Computed values

Cd2HgSe3 (space group No. 9), +0.75% (001) biaxial strain / r2SCAN / lattice constant a 7.588 Å / lattice constant b 13.14 Å / lattice constant c 7.497 Å / density 6.253 g/cm³ / mean distance to the nearest neighbour 2.663 Å / shortest distance from Hg to its first shell of neighbours 2.682 Å
LaZnHfAs3 (space group No. 11) / r2SCAN / lattice constant a 8.075 Å / lattice constant b 3.972 Å / lattice constant c 8.932 Å / density 7.300 g/cm³ / mean distance to the nearest neighbour 2.642 Å / β of the conventional cell 105.3 °
SnGe5C2 (space group Cmm2), at 6 GPa / PBEsol (remark: doubtful) / lattice constant a 6.589 Å / lattice constant b 7.613 Å / lattice constant c 5.374 Å / longest distance from Ge to its first shell of neighbours 2.558 Å / change in volume -6.284 %
ZnGePAs (space group No. 160), P = 1 GPa / r2SCAN / lattice constant a 3.910 Å / lattice constant c 19.12 Å / density 4.799 g/cm³ / mean distance to the nearest neighbour 2.333 Å / shortest distance from As to its first shell of neighbours 2.494 Å / longest distance from As to its first shell of neighbours 2.552 Å
rock-salt calcium selenide / r2SCAN / lattice constant a 5.935 Å / density 3.783 g/cm³ / mean distance to the nearest neighbour 2.967 Å / mean distance from Ca to its 6 nearest neighbours 2.967 Å; vs measured: a = 5.927 Å, density = 3.8 g/cm³
MgHgZnSe3 (space group No. 156), -1% (11-20) biaxial strain / HSE06 / lattice constant a 4.186 Å / lattice constant c 10.19 Å / density 5.612 g/cm³ / mean distance to the nearest neighbour 2.526 Å / shortest distance from Se to its first shell of neighbours 2.452 Å / longest distance from Se to its first shell of neighbours 2.644 Å
TiMo3S6Te2 (space group No. 156), -1.5% (0001) biaxial strain / r²SCAN+D3(BJ) / lattice constant a 3.245 Å / lattice constant c 25.61 Å / density 5.569 g/cm³ / mean distance to the nearest neighbour 2.455 Å / shortest distance from S to its first shell of neighbours 2.399 Å / longest distance from S to its first shell of neighbours 2.419 Å
CaZn2As2 (space group No. 164), -3% (0001) biaxial strain / PBEsol / lattice constant a 4.001 Å / lattice constant c 7.036 Å / density 5.459 g/cm³ / mean distance to the nearest neighbour 2.549 Å / shortest distance from Zn to its first shell of neighbours 2.452 Å / longest distance from Zn to its first shell of neighbours 2.594 Å; vs measured: unstrained CaZn2As2 (CaAl2Si2 type, P-3m1): density = 5.06 g/cm³ (X-ray density, X-ray diffraction); unstrained CaZn2As2 (P-3m1): a = 4.162, c = 7.01 Å (diffraction)
YPt5Al2 (space group No. 139) / PBEsol / lattice constant a 4.071 Å / lattice constant c 14.99 Å / density 14.95 g/cm³ / mean distance to the nearest neighbour 2.649 Å; vs measured: a = 4.075, c = 14.948 Å (polycrystal, Guinier powder X-ray diffraction)
Rb4H4TeS3 (space group Cm) / HSE06 / lattice constant a 14.83 Å / lattice constant b 5.451 Å / lattice constant c 9.765 Å / density 2.948 g/cm³ / mean distance to the nearest neighbour 2.010 Å / β of the conventional cell 125.6 °
Ag2ZnPbTe4 (space group No. 121) / r2SCAN / lattice constant a 6.383 Å / lattice constant c 12.97 Å / density 6.278 g/cm³ / mean distance to the nearest neighbour 2.721 Å / shortest distance from Ag to its first shell of neighbours 2.764 Å / longest distance from Ag to its first shell of neighbours 2.764 Å
ordered Ni2Sn0.5Si0.5O4 (space group No. 216) / HSE06 / lattice constant a 8.307 Å / density 5.904 g/cm³ / mean distance to the nearest neighbour 1.862 Å / shortest distance from Ni to its first shell of neighbours 2.007 Å / longest distance from Ni to its first shell of neighbours 2.147 Å
CsAlTe2 (space group No. 40) / r2SCAN / lattice constant a 6.690 Å / lattice constant b 14.11 Å / lattice constant c 7.860 Å / density 3.717 g/cm³ / mean distance to the nearest neighbour 2.933 Å
dhcp palladium, ε_[11-20] = -0.8%, uniaxial / r2SCAN / lattice constant a 2.760 Å / lattice constant c 9.113 Å / density 11.84 g/cm³ / mean distance to the nearest neighbour 2.732 Å / shortest distance from Pd to its first shell of neighbours 2.732 Å / longest distance from Pd to its first shell of neighbours 2.783 Å; vs measured: unstrained Pd (cubic, Fm-3m): density = 12 g/cm³ (293 K)
CaCd2Sb2 (space group No. 12) / PBEsol / lattice constant a 8.024 Å / lattice constant b 4.645 Å / lattice constant c 7.489 Å / density 6.049 g/cm³ / mean distance to the nearest neighbour 2.930 Å / mean distance from Cd to its 4 nearest neighbours 2.888 Å
TiSnO4 (space group No. 109) / r2SCAN / lattice constant a 6.617 Å / lattice constant c 6.177 Å / density 5.662 g/cm³ / mean distance to the nearest neighbour 1.970 Å
Cu3Zn (space group P4/mmm) / r2SCAN / lattice constant a 2.611 Å / lattice constant c 7.010 Å / density 8.899 g/cm³ / mean distance to the nearest neighbour 2.532 Å
Cs4AuHCl2 (space group No. 10), ε_[010] = +1%, uniaxial / HSE06 / lattice constant a 8.618 Å / lattice constant b 5.018 Å / lattice constant c 8.611 Å / density 3.788 g/cm³ / mean distance to the nearest neighbour 3.481 Å / shortest distance from Au to its first shell of neighbours 3.579 Å
K2SnSe3 (space group No. 2) / r2SCAN / lattice constant a 6.939 Å / lattice constant b 7.651 Å / lattice constant c 8.683 Å / density 3.544 g/cm³ / mean distance to the nearest neighbour 2.795 Å / shortest distance from Se to its first shell of neighbours 2.475 Å; vs measured: density = 3.53 g/cm³ (triclinic, single crystal, calculated from X-ray cell)
Sr4PBiO (space group No. 107) / r2SCAN / lattice constant a 4.885 Å / lattice constant c 17.26 Å / density 4.890 g/cm³ / mean distance to the nearest neighbour 2.757 Å
TiSiC2 (space group No. 8) / r2SCAN / lattice constant a 10.60 Å / lattice constant b 3.177 Å / lattice constant c 5.650 Å / density 3.542 g/cm³ / mean distance to the nearest neighbour 1.927 Å / β of the conventional cell 99.77 °
InAlP2 (space group R3m) / r2SCAN / lattice constant a 4.021 Å / lattice constant c 39.52 Å / density 3.668 g/cm³ / mean distance to the nearest neighbour 2.427 Å / shortest distance from Al to its first shell of neighbours 2.356 Å / longest distance from Al to its first shell of neighbours 2.433 Å
FeB-type TiSi (space group Pnma), +0.8% biaxial strain in the (100) plane / r2SCAN / lattice constant a 6.462 Å / lattice constant b 3.664 Å / lattice constant c 5.027 Å / density 4.239 g/cm³ / mean distance to the nearest neighbour 2.491 Å / shortest distance from Si to its first shell of neighbours 2.403 Å; vs measured: TiSi (Pnma): a = 6.55, b = 3.64, c = 4.99 Å (published cell of synthetic TiSi, on the paper's own axes); unstrained TiSi (Pnma): density = 4.21 g/cm³ (X-ray)
orthorhombic nickel germanide (space group No. 62), ε_[010] = +3%, uniaxial / r2SCAN / lattice constant a 5.225 Å / lattice constant b 3.569 Å / lattice constant c 5.746 Å / density 8.142 g/cm³ / mean distance to the nearest neighbour 2.326 Å / shortest distance from Ni to its first shell of neighbours 2.326 Å; vs measured: NiGe (Pnma): a = 5.4, b = 3.45, c = 5.85 Å (powder, X-ray diffraction, on the paper's own axes)